Calculated properties

Compound & Symmetry & Theory & Volume [A^3/atom] & expt. \\
\hline
germanium (Ge) & - & LDA & 21.9 & volume 22.63 Å³/atom (diffraction) \\
AlVC2 & P3m1 & MACE-MPA-0 (machine-learned potential) & 11.1 & - \\
rock-salt CaSe & Fm-3m & PBEsol+D3(BJ) & 24.4 & - \\
β-hafnium nitride iodide & - & PBE+D3(BJ) & 20.2 & - \\
orthorhombic In$_{2}$GaAsSb$_{2}$ & Imm2, #44 & PBEsol & 30.3 & - \\
rhombohedral In$_{5}$Sb$_{4}$Bi & R3m, #160 & PBEsol & 35.3 & - \\
trigonal In$_{2}$AlP$_{2}$As & P3m1, #156 & PET-OMat-S (machine-learned potential) & 25.4 & - \\
cubic CsBiO$_{3}$ & Pm$\bar{3}$m, #221 & revPBE & 17.9 & - \\
rhombohedral InGaS$_{2}$ & R3m, #160 & PET-MAD-S 1.6+D3(BJ) (machine-learned potential) & 23.7 & - \\
monoclinic Na$_{4}$Se$_{5}$S & Cm, #8 & PBEsol & 23.4 & - \\
trigonal ZrSn$_{3}$Se$_{8}$ & P$\bar{3}$m1, #164 & PET-MAD-S 1.6+D3(BJ) (machine-learned potential) & 26.0 & - \\
rhombohedral SiGe$_{5}$N$_{8}$ & R$\bar{3}$m, #166 & MACE-MPA-0 (machine-learned potential) & 9.9 & - \\